DFT results

| Compound | Symmetry | Case | Functional | Remark | Highest zone-center phonon frequency [cm-1] | experiment |
|---|---|---|---|---|---|---|
| Mg2SSe | P-4m2 | - | DFT (PBE) | without LO-TO splitting | 320 | - |
| 1T-hafnium disulphide | - | (0001) biaxial strain, ε = +1.6% | PBE+D3(BJ) | without LO-TO splitting | 324 | unstrained HfS2 (P-3m1): highest zone-centre phonon 338 cm⁻¹ (Raman at room temperature) |